Formula	Space group	System	Functional	Calculated band gap Eg [eV]	expt.
KSbO2	C2/c	-	hybrid DFT (HSE06)	2.85	-
tungstenite (WS2)	P63/mmc	-	HSE06@PBE	1.45	band gap = 1.35 eV (2H, bulk)
ordered Ga0.2Al0.8	-	thin film exposing the (001) face, thickness ≈ 12 Å, indexed as {311} in the underlying cubic cell, Tl substituted for the outermost Al	DFT-LDA	0.00	-
La2AgCuSi2	P-6m2	-	DFT (PBEsol)	0.00	-
Ba2PCl	R-3m	-	SCAN	1.44	-
ordered Mg0.5Zn0.5F2	P-421m	(100) surface plane, film thickness 4.7 Å	DFT (PBE)	4.76	-
ordered GaP0.5As0.5	Pmn21	(100) surface plane, film thickness 7.9 Å	HSE06@PBE	2.21	bulk GaP0.5As0.5 (alloy, F-43m): band gap = 2.0 eV (300 K)
cuprite Cu2O	-	(111) surface plane, film thickness 7.3 Å	DFT (PBEsol)	0.63	bulk Cu2O (cuprite, Pn-3m): band gap = 2.0 eV